Calculated properties

Formula  Symmetry  System  Functional  Remark  Cell volume per atom [Å3/atom]  lab value
Ti3Rh6SnPb2  Immm  -  MACE-MPA-0 (machine-learned potential)  -  16  -
Pb7Se3Te4  R-3m, No. 166  under uniaxial strain of -1.6% in the [0001] direction  GFN1-xTB (tight binding)  -  28  -
C18H4Cl4N4S4  P-1  -  PET-MAD-S 1.6+D3(BJ) (machine-learned potential)  -  14  volume 13.47 Å³/atom (93 K, diffraction)
C10H8Cl2F2N2Pt  P-1, No. 2  pressure: 1.5 GPa  r2SCAN+D3(BJ)-ATM+SOC  -  11  C10H8Cl2F2N2Pt (P-1) at ambient pressure: volume 11.95 Å³/atom (150 K, diffraction)
C16H8Br2P2O2  P21/c, No. 14  -  rVV10  doubtful: the cells may differ in a second way, such as a distortion that only some of them made, so their differences needn't come from the stated change  12  -
Pt7Ge2Si2  P3m1, No. 156  -  r²SCAN  -  16  -
manganese oxide (Mn6O)  P-31m, No. 162  under uniaxial strain of -2.25% in the [11-20] direction  r²SCAN  -  10  -
intermetallic HfZr3Ti3Ga  P3m1, No. 156  -  r²SCAN  -  20  -
In4Ga3P3As4  R3m  at 4.5 GPa  HSE  -  23  -
indium cadmium titanium chloride (InCdTiCl6)  P312, No. 149  -  GGA-PBEsol  -  27  -
intermetallic RuPb2  P4/mmm, No. 123  -  GGA-PBEsol  -  23  -
ordered PtSe0.25S1.25Te0.5  P1, No. 1  -  r2SCAN+D3(BJ)  -  20  -
intermetallic TiPt8  I4/mmm, No. 139  under uniaxial strain of -3% in the [110] direction  r²SCAN  -  15  unstrained TiPt8 (I4/mmm): volume 14.96 Å³/atom (diffraction)
intermetallic Ti2Rh  I4/mmm, No. 139  pressure: 10 GPa  GGA-PBEsol  -  14  -
intermetallic V2Pt3Zn  P4/mmm, No. 123  biaxial ε∥ = +0.8%, (110) plane  r²SCAN  -  14  -
LaRu2GeSi  I4mm, No. 107  biaxial ε∥ = +2.25%, (001) plane  GGA-PBEsol  -  18  -
H2Hg2O3  P-3m1, No. 164  -  r2SCAN+D3(BJ)  -  12  -
Fe4CoAl5  P4/mmm  -  N12  -  11  -
La3InN2  P63/mmc  -  GGA-PBEsol  -  23  -
L12 TiAl3  -  -  GGA-PBEsol  -  15  -
intermetallic Mg3Cu4Al  I4/mmm, No. 139  -  PET-MAD-S 1.6 (machine-learned potential)  -  14  -
HfNi3  Pmmn  -  AM05  -  12  -
indium nitride (InN)  P42/mnm, No. 136  -  PET-MAD-S 1.6+D3(BJ) (machine-learned potential)  -  16  InN (P63mc): volume 15.39 Å³/atom (diffraction)
vanadium sulfide (V2S5)  Pmmn, No. 59  -  vdW-DF-C09  -  23  -